Computed values

compound; symmetry; system; theory; remark; average volume per atom [A^3/atom]; experimental value
MnFe2B4; Immm, orthorhombic; -; MACE-MPA-0 (machine-learned potential); -; 7.3; -
BiSb3S3; R-3m, rhombohedral; -1% biaxial strain in the (0001) plane; r2SCAN+D3(BJ); -; 26.9; -
SrCuOF; P4/nmm, tetragonal; -; SevenNet-0 (machine-learned potential); -; 14.1; -
Tl2TiFCl4; P4/mmm; -; PBEsol; -; 26.1; -
NaRhF6; R-3; -; r2SCAN; doubtful; 13.7; -
ordered Fe2NiAl0.5Ga0.5; P-4m2, tetragonal; -; PBEsol; -; 11.4; -
YPd2Al; P6_3/mmc, hexagonal; +1% biaxial strain in the (0001) plane; r2SCAN+D3(BJ); -; 18.6; -
Rb2PdH6; Fm-3m, cubic; +0.5% biaxial strain in the (001) plane; PET-OMat-S+D3(BJ) (machine-learned potential); -; 16.6; -
HfSnTe4; P-3m1; -; rev-vdW-DF2; -; 31.3; -
NiAs-type BaO; P63/mmc; -2% biaxial strain in the (10-10) plane; HSE06; -; 19.9; -
TiFeCoIn; F-43m; -; r2SCAN; -; 13.6; -
Co2PtNi3; P3m1, trigonal; -3.6% biaxial strain in the (0001) plane; MACE-MPA-0 (machine-learned potential); -; 11.5; -
Na2NiH4; I4/mmm, tetragonal; -; PET-OMat-S (machine-learned potential); -; 9.8; -
Zr2S3; C2/m, monoclinic; -; PBEsol; -; 19.7; -
MgTi3N; Pm-3m, cubic; -; r2SCAN; -; 14.6; -
Ti6O; P-31c, trigonal; +1% biaxial strain in the (0001) plane; SevenNet-0 (machine-learned potential); -; 15.5; unstrained Ti6O (P-31c): volume 15.49 Å³/atom (diffraction)